First-principles data

## Ti2CoCu (P4/mmm)
BLYP results
remark: doubtful
maximum spin magnetic moment on a single atom: 0.301 Bohr magnetons

## L12 Fe₃Pt (Pm-3m), +2.4% equibiaxial strain in (001), other strain components zero
PBEsol results
net magnetic moment μ: 2.14 μB/atom
measured: unstrained Fe0.75Pt0.25 (Pm-3m): saturation moment per atom = 2.15 μB

## Si₂TeS₃ (C2)
PBE results
a-axis length: 10.45 angstrom
lattice parameter b: 5.749 angstrom
lattice parameter c: 6.148 angstrom
mass density: 2.922 g/cm³
average distance from each atom to its closest neighbor: 2.221 angstrom
conventional unit cell angle β: 120.5 °

## Ca₂HgSb (Fm-3m), +3% equibiaxial strain in (111), other strain components zero
PBEsol results
average distance from each atom to its closest neighbor: 3.268 angstrom
min. Ca–1NN distance: 3.266 angstrom
d_max from Ca to its first coordination shell: 3.360 angstrom

## β′-NbRu, uniaxial [110] strain of +1.2%
PBEsol results
remark: doubtful
energy difference ΔE with respect to the unstrained lattice: 0.977 meV atom⁻¹

## TaVS₅ (I4mm), 3 GPa
PBEsol results
electronic density of states near the Fermi level (within about 0.2 eV): 0.539 states/eV per atom

## α-gallium nitride
PBE results
GH: 104.1 GPa
Hill Young's modulus EH: 260.7 GPa
elastic stiffness constant C11: 328.8 GPa
elastic stiffness constant C12: 118.6 GPa
elastic stiffness constant C13: 82.27 GPa
measured: shear modulus = 121 GPa (wurtzite, single crystal, indentation), Young's modulus = 308 GPa (single crystal), C11 = 373 GPa (wurtzite, 300 K), C12 = 141 GPa (wurtzite, 300 K), C13 = 110 GPa (wurtzite, 298 K)

## rutile SnO2 (P42/mnm), started as Pnnm
r2SCAN results
formation energy per atom: -1.87 eV atom⁻¹
measured: formation enthalpy = -579 kJ/mol (298 K)

## Pb₂HfTiO₆ (Pmm2), +0.8% biaxial strain parallel to (001)
PET-MAD-S 1.6+D3(BJ) (machine-learned potential) results
energy difference ΔE with respect to the unstrained lattice: 1.338 meV atom⁻¹
direction-averaged in-plane stress σip (positive for tension): 1.994 GPa

## platinum monogermanide (PtGe) (R-3m)
PBE results
mass density: 9.907 g/cm³
average distance from each atom to its closest neighbor: 2.391 angstrom
a-axis length: 4.358 angstrom
lattice parameter c: 16.37 angstrom
average distance from the Pt site to its 4 nearest neighbors: 2.485 angstrom

## Si₇Ge (P-43m)
GFN1-xTB (tight binding) results
GH: 44.35 GPa
Hill Young's modulus EH: 112.7 GPa
elastic stiffness constant C11: 125.5 GPa
elastic stiffness constant C12: 60.21 GPa
elastic stiffness constant C44: 54.48 GPa
Poisson's ratio from the Hill-averaged bulk and shear moduli: 0.271

## half-Heusler TiNiGe (F-43m)
PW91 results
bulk modulus K: 145 GPa